r2SCAN run on NbAs (I41md), -2.25% uniaxial strain along [110] finished: mean atomic volume = 17 Å3/atom [experiment: unstrained NbAs (I41md): volume = 17.39 Å³/atom (diffraction)]
r2SCAN run on SnMg2GeO6 (C2/m) finished: computed band gap = 3.1 eV
LDA+U run on C5FeO5 (C2/c) finished: mean atomic volume = 13 Å3/atom [experiment: volume = 16.01 Å³/atom (diffraction)]
PBEsol run on SnZrPb2O6 (Pm) finished: softest optical mode frequency at q = 0 (negative if unstable) = -52.74 cm^-1
SevenNet-0 (machine-learned potential) run on PbGeO4 (Cmmm) finished: ΔE_f = -1.2 eV/atom
RPA@r2SCAN run on Al4Au3Co (P-3m1) finished: ΔE_f = -0.2 eV/atom
r2SCAN run on Li2TaO3 (C2/m), Imm2 order finished: lattice parameter a = 4.920 Å, b-axis lattice constant = 9.549 Å, lattice constant c = 4.919 Å, theoretical density = 7.375 g/cm3, average nearest-neighbour interatomic distance = 2.011 Å
RPA@r2SCAN run on KHCl2 (I4/mcm) finished: total-energy difference E − E_P21/m = -10.84 meV/atom
r2SCAN run on Co4HfGe6 (I-42m) finished: DOS near E_F (about ±0.4 eV) = 0.481 states/eV per atom
r2SCAN run on GaYAg2GeO6 (C2), lattice parameters set to Ag2InGaGeO6 values finished: optical transition energy (median) = 8.155 eV
MS1 run on Ni4Co4N (I4/mmm), +2.4% uniaxial strain parallel to [001] finished: computed band gap = 0.0 eV
PBEsol run on Sn9Si2C (P3m1) finished: computed band gap = 0.0 eV